First-principles data

Compound & Symmetry & Case & Functional & Remark & Result & lab value \\
\hline
Au3InSnBi & R3, No. 146 & - & MACE-MPA-0 (machine-learned potential) & - & energy of formation -0.09 eV/atom & - \\
ZnMoO4 & P21/c, No. 14 & -0.5% biaxial strain in the (001) plane & r²SCAN & doubtful: the cell may not be fully relaxed & volume 26.1 Å³/atom & unstrained ZnMoO4 (P-1): volume = 14.27 Å³/atom (diffraction) \\
Br4I3Cl & Imm2, No. 44 & - & PET-OMAD-S+D3(BJ) (machine-learned potential) & - & volume 30.8 Å³/atom & - \\
W2P3 & P-6m2, No. 187 & - & MACE-MPA-0 (machine-learned potential) & - & energy of formation -0.32 eV/atom & - \\
SrAcGaO4 & I4mm, No. 107 & - & r2SCAN+D4 & doubtful & hole mass (harmonic mean over directions) 1.948 m_e & - \\
PtNi2Al & I-4m2, No. 119 & - & AM05 & - & net moment 0.05 μB/atom & - \\
Mg3PtGa3Ge2 & P-62m, No. 189 & - & HISS & - & volume 17.5 Å³/atom & - \\
CoZnSi & P21/m & - & PBEsol & - & lowest optical phonon at the zone centre (negative if imaginary) 110.1 cm⁻¹; electron-phonon coupling constant λ 0.235; electrons' mean free path at 300 K 8.632 nm & - \\
Ta3GaC & Cmcm & - & optB88-vdW & - & density of states within about 0.2 eV of the Fermi level 0.386 states/eV per atom & - \\
Ba2V2Se2OF2 & I4/mmm, No. 139 & - & PBEsol & not the ground state; doubtful: it relaxed to a cell whose proportions differ from the given one's by over 8% & density of states within about 0.2 eV of the Fermi level 0.446 states/eV per atom; spin polarisation near the Fermi level 16.00 %; largest spin moment on one atom 0.904 μB & - \\
ordered Sc0.25Al0.75N & P3m1, No. 156 & -3% biaxial strain in the (0001) plane & DD-r2SCANH & - & theoretical band gap 4.64 eV & - \\
YGa2Ge2 & I4/mmm, No. 139 & - & PBEsol & - & lowest optical phonon at the zone centre (negative if imaginary) -29.93 cm⁻¹ & - \\